[DFT-PBE] tetragonal titanium vanadium oxide (TiVO4) (I-4m2), relaxed from I-4m2: total magnetic moment per atom = 0.17 Bohr magnetons per atom
[DFT-PBEsol] cubic Ni (Fm-3m): elastic stiffness c12 = 183.3 GPa, elastic stiffness c44 = 146.5 GPa, highest spin moment of any atom = 0.591 Bohr magnetons [observed: C12 = 147.3 GPa (fcc), C44 = 122 GPa (single crystal, 298 K, zero magnetic field), ordered moment = 0.62 μB (for Ni, neutron scattering)]
[BLYP] CoFeB (Ima2): E_form = -0.21 eV per atom
[MACE-MPA-0 (machine-learned potential)] cubic LiMg2Ag intermetallic (Fm-3m): polycrystalline shear modulus in the Voigt-Reuss-Hill approximation = 23.48 GPa, Young's modulus (Voigt–Reuss–Hill average) = 59.12 GPa, elastic stiffness c11 = 55.83 GPa, elastic stiffness c12 = 33.35 GPa, elastic stiffness c44 = 38.27 GPa, VRH Poisson's ratio = 0.259
[DFT-r2SCAN] trigonal TaWSSe3 (P3m1) (remark: doubtful: it includes the strain energy of another functional's geometry): E_form = -0.82 eV per atom
[DFT-PBE] ZrSn2S6, sheet: electron affinity (EA) = 5.74 eV
[DFT-PBE] CsGaS2-mC16 (C2/c), +1% uniaxial strain along [010], other dimensions held: mean NN distance = 2.683 Å, shortest S nearest-neighbour distance = 2.325 Å, longest S–neighbour distance in the first coordination sphere = 2.326 Å
[SevenNet-l3i5 (machine-learned potential)] hexagonal Cd2SSe (P63mc): E_form = -0.63 eV per atom
[EAM (force field)] tetragonal Fe7PtPd6 intermetallic (P4/mmm), biaxial ε_∥ = -0.75%, (001) plane: average volume per atom = 13.2 Å³ per atom
[PET-MAD-S 1.6 (machine-learned potential)] orthorhombic hafnium titanium niobium nitride (HfTiNb2N4) (Pmm2): bulk modulus B = 235 GPa
[DFT-HSE06] triclinic H12CuGeN2O6 (P-1), keeping the H12CuSnN2O6 lattice: total magnetic moment per atom = 0.05 Bohr magnetons per atom
[DFT-PBEsol] monoclinic titanium nickel silicide (Ti7NiSi8) (Pm), biaxial ε_∥ = -2.4%, (001) plane: average volume per atom = 13.8 Å³ per atom
[PET-OMat-S (machine-learned potential)] tetragonal zinc selenide (ZnSe) (P4/nmm) (remark: doubtful: it includes the strain energy of another functional's geometry): E_form = -0.54 eV per atom [observed: ZnSe (F-43m): formation enthalpy = -163.2 kJ/mol (298 K)]
[DFT-PBEsol] orthorhombic Ni5Al3 intermetallic (Cmmm), biaxial ε_∥ = -2%, (001) plane: average volume per atom = 11.1 Å³ per atom
[DFT-PBEsol] Pb2SnSe2Te (I4mm): lattice constant a = 4.374 Å, length of lattice vector c = 18.52 Å, D_calc = 7.670 g/cm3, mean NN distance = 3.000 Å, shortest Se nearest-neighbour distance = 2.953 Å, longest Se–neighbour distance in the first coordination sphere = 3.170 Å
[DFT-PBEsol] cubic Co2FeTl intermetallic (Fm-3m), keeping the Co2FeAl lattice: mean NN distance = 2.443 Å, average of the 8 shortest interatomic distances from the Tl site = 2.443 Å